AM05 run on ZrGa12 (space group Fm-3m) finished: theoretical band gap E_g = 0.00 eV
HSEsol run on YSc₂N₃ (space group No. 139), +2.4% biaxial strain in the (001) plane, other dimensions held finished: theoretical band gap E_g = 1.00 eV
HSE06@PBE run on ZrSSe, ultrathin sheet finished: theoretical band gap E_g = 1.72 eV
DFT-LDA run on Hf2Rh (space group I4/mcm), +1% biaxial strain in the (100) plane finished: theoretical band gap E_g = 0.00 eV [experiment: unstrained Hf2Rh (Ti2Ni type, Fd-3m): band gap 0 eV (a metal, no gap)]
PBE0@PBE run on Ga₃As₂N (space group No. 9) finished: theoretical band gap E_g = 1.51 eV
HSE06@PBE run on CdZn₂SSe₂ (space group No. 8), +1% uniaxial strain along [100] finished: theoretical band gap E_g = 1.83 eV
r²SCAN run on BaCaTi₂O₆ (space group No. 123), on the lattice of SrCaTi2O6 finished: theoretical band gap E_g = 2.38 eV
PBE+D3 run on CdCl₂ (space group No. 166), +2% biaxial strain in the (0001) plane, other dimensions held finished: theoretical band gap E_g = 3.22 eV [experiment: unstrained CdCl2 (R-3m): band gap 6.4 eV (single crystal, near-normal-incidence reflectance)]
GW (G₀W₀@PBE) run on cubic ZnS, -2.4% uniaxial strain along [110], other dimensions held finished: theoretical band gap E_g = 3.14 eV [experiment: unstrained ZnS (cubic, F-43m): band gap 3.8 eV (single crystal)]
r²SCAN run on FeZn (space group No. 221) finished: theoretical band gap E_g = 0.00 eV
HSE06@PBE run on Ga5AlP6 (space group R3) finished: theoretical band gap E_g = 2.25 eV
GGA-PBE run on PbSrTi2O6 (space group I-42m) finished: theoretical band gap E_g = 1.95 eV [experiment: Pb0.5Sr0.5TiO3 (alloy): optical gap 3.55 eV (film)]
HSEsol run on Ga₄InN₅ (space group No. 166), -0.5% biaxial strain in the (0001) plane (remark: doubtful: the k-points may have missed a band edge, or a crossing of bands) finished: theoretical band gap E_g = 1.73 eV [experiment: Ga4InN5 (alloy, P63mc): band gap 2.66 eV (film, 45 nm, band-edge photoluminescence peak)]
HSE run on Al₃B₅As₈ (space group No. 6) finished: theoretical band gap E_g = 0.00 eV
PBE0@PBE run on MgZnW2O8 (space group P2), +2% biaxial strain in the (001) plane, other dimensions held finished: theoretical band gap E_g = 5.52 eV
MS2 run on ZrSe₂ (space group No. 164) finished: theoretical band gap E_g = 0.22 eV [experiment: band gap 1.12 eV (single crystal, optical absorption)]
HSE06@PBE run on MgTe (space group No. 186), +2% uniaxial strain along [11-20] finished: theoretical band gap E_g = 3.18 eV [experiment: unstrained MgTe (phase not stated): band gap 3.49 eV]
r²SCAN run on ZrMo₃N₄ (space group No. 164), +1.12% shear strain between [1-100] and [0001] finished: theoretical band gap E_g = 0.00 eV
GGA-PBEsol run on Fe₅Pd₂PtNi₂ (space group No. 99), on the lattice of Fe5Co2PtNi2 finished: theoretical band gap E_g = 0.00 eV
LAK run on GaAlAsSb (space group P3m1), +3.6% shear strain between [1-100] and [0001] (remark: doubtful: so small a gap may close between the k-points) finished: theoretical band gap E_g = 0.03 eV
DFT-LDA run on ZrGeSiO₆ (space group No. 3) finished: theoretical band gap E_g = 4.41 eV
rVV10 run on NbMoSe₃Te (space group No. 156) finished: theoretical band gap E_g = 0.00 eV
GW (G₀W₀@LDA) run on BN (space group No. 216) finished: theoretical band gap E_g = 6.30 eV [experiment: band gap 6.4 eV (cubic)]
LAK run on GeSiO₄ (space group No. 14) finished: theoretical band gap E_g = 3.34 eV
PBE+D3(BJ) run on InGaS₂ (space group No. 187), +1.5% biaxial strain in the (0001) plane finished: theoretical band gap E_g = 0.78 eV
r²SCAN run on Mn₄O₃S₃ (space group No. 155) (remark: doubtful: the gap is so narrow that the bands may be crossed or inverted) finished: theoretical band gap E_g = 0.13 eV
HSE06@PBE run on Pb₂HfSnO₆ (space group No. 87) finished: theoretical band gap E_g = 3.42 eV
revPBE run on Nb3W2Mo (space group P3m1) finished: theoretical band gap E_g = 0.00 eV
HSE06@PBE run on SnO₂ (space group No. 180) finished: theoretical band gap E_g = 3.67 eV [experiment: SnO2 (phase not stated): band gap 3.6 eV (macroscopic bulk)]
GGA-PBEsol run on SbNbO₄ (space group No. 2), on the lattice of AsNbO4 finished: theoretical band gap E_g = 2.27 eV [experiment: unstrained SbNbO4 (Pna21): band gap 3.1 eV (powder, diffuse reflectance)]
PBE+D3(BJ) run on Ga₂Al₂B₃As₇ (space group No. 119) finished: theoretical band gap E_g = 0.64 eV
DFT-LDA run on In₂AlN₃ (space group No. 36), +3% biaxial strain in the (001) plane finished: theoretical band gap E_g = 0.45 eV